We ran r2SCAN on hcp Pd (P63/mmc) (+2% biaxial strain in the (10-10) plane) and found that its density of states within about 0.2 eV of the Fermi level is 1.998 states/eV per atom, its mean Fermi velocity is 2.836 10⁵ m/s and its mean in-plane stress, positive in tension is 3.487 GPa.
We ran PBEsol on NbMoCo$_4$ (F-43m, no. 216) (+3% [111] uniaxial strain, lateral dimensions fixed) and found that its mean distance to the nearest neighbour is 2.457 Å, its shortest distance from Nb to its first shell of neighbours is 2.723 Å and its longest distance from Nb to its first shell of neighbours is 2.881 Å.
We ran r2SCAN+D3(BJ) on BiSbTe$_3$ (P3m1, no. 156) (+1.5% axial strain in the [11-20] direction) and found that its lattice constant a is 4.341 Å, its lattice constant c is 30.91 Å, its density is 6.982 g/cm³, its mean distance to the nearest neighbour is 3.063 Å, its shortest distance from Sb to its first shell of neighbours is 3.005 Å and its longest distance from Sb to its first shell of neighbours is 3.180 Å.
We ran r2SCAN on CdZnSn$_2$O$_6$ (R3, no. 146) and found that its mean electron effective mass is 0.21 electron masses.
We ran HSE06@PBE on Sr$_2$ZrSnO$_6$ (I4/m, no. 87) (+1.6% axial strain in the [001] direction) and found that its calculated band gap is 6.0 eV.
When Sn$_2$GeSiO$_8$ (Cmmm, no. 65) ((001) in-plane biaxial strain of +4.5%) is calculated with rigid-ion Morse (force field), the energy relative to the unstrained cell is 55.35 meV/atom and the mean in-plane stress, positive in tension is 17.29 GPa.
We ran GW (G0W0@PBE) on antifluorite sodium sulfide ((001) in-plane biaxial strain of -0.8%) and found that its calculated smallest direct gap is 4.206 eV.
When MgSnTa$_2$O$_8$ (Amm2, no. 38) ((010) in-plane biaxial strain of -1%) is calculated with PBE, the lattice constant a is 6.297 Å, the lattice constant b is 5.723 Å, the lattice constant c is 9.289 Å, the density is 6.279 g/cm³, the mean distance to the nearest neighbour is 1.929 Å and the shortest distance from Ta to its first shell of neighbours is 1.838 Å.
We ran BKS (force field) on silica (P6$_3$22, no. 182) and found that its volume is 17 Å³ per atom. Experiment gives SiO2 (P3121) a volume of 12.56 Å³/atom (diffraction).
We ran PBEsol on MnFeCo$_4$Ni$_2$ (P3m1, no. 156) ((0001) in-plane biaxial strain of +1%) and found that its lattice constant a is 2.478 Å, its lattice constant c is 15.86 Å, its density is 9.133 g/cm³, its mean distance to the nearest neighbour is 2.420 Å, its shortest distance from Mn to its first shell of neighbours is 2.373 Å and its longest distance from Mn to its first shell of neighbours is 2.478 Å.
We ran PET-OMAD-S (machine-learned potential) on GaAl$_2$As$_2$P (P3m1, no. 156) and found that its volume is 22 Å³ per atom.
When ScGa$_2$AlO$_6$ (R3, no. 146) (+1.2% axial strain in the [0001] direction) is calculated with GLLB-SC (remark: doubtful), the hole mass (harmonic mean over directions) is 2.599 m_e.
We ran PBE+D3(BJ) on MoSTe (Cm) and found that its lattice constant a is 13.57 Å, its lattice constant b is 3.325 Å, its lattice constant c is 5.725 Å, its density is 6.709 g/cm³, its mean distance to the nearest neighbour is 2.500 Å and its β of the conventional cell is 101.5 °.
When RuNi$_3$Si$_4$ (Pm, no. 6) is calculated with LDA (remark: doubtful: it includes the strain energy of another functional's geometry), the formation energy is -0.6 eV per atom.
When TiZr$_2$S$_6$ (Immm, no. 71) is calculated with r2SCAN, the net magnetic moment is 0.0 μB per atom.
When Y$_2$HfGeO$_7$ (Cm, no. 8) is calculated with SevenNet-0 (machine-learned potential) (remark: without LO-TO splitting), the highest zone-center phonon frequency is 870 cm⁻¹.
We ran PBE on YAH (yttrium orthoaluminate) and found that its formation energy is -3.3 eV per atom. Measurements on YAlO3 (perovskite, Pnma) find a formation enthalpy of -1813.4 kJ/mol (298 K).
When HfTi2NbSi4 (Pmmm) (-1.2% biaxial strain in the (001) plane) is calculated with r2SCAN, the volume is 15 Å³ per atom.
We ran r2SCAN on scandium aluminate (P6$_3$/mmc, no. 194) and found that its formation energy is -3.6 eV per atom.
We ran r2SCAN on Ti$_2$SeS (Pmm2, no. 25) (remark: doubtful) and found that its density of states within about 0.2 eV of the Fermi level is 0.168 states/eV per atom.
We ran RPBE on TiRuNiPt (P4mm) (remark: doubtful: it includes the strain energy of another functional's geometry) and found that its formation energy is -0.3 eV per atom.
When CaSrZr$_2$O$_6$ (P4/mmm, no. 123) is calculated with PBE, the calculated smallest direct gap is 3.646 eV.
When rutile-type zirconia (P4$_2$/mnm, no. 136) is calculated with optB86b-vdW, the calculated smallest direct gap is 3.680 eV. In the lab, ZrO2 (monoclinic, P21/c) shows a smallest direct gap of 5.3 eV (electron energy loss spectroscopy).
We ran GFN1-xTB (tight binding) on B$_2$NP (Pmm2, no. 25) (pressurized to 1.5 GPa) and found that its volume is 12 Å³ per atom.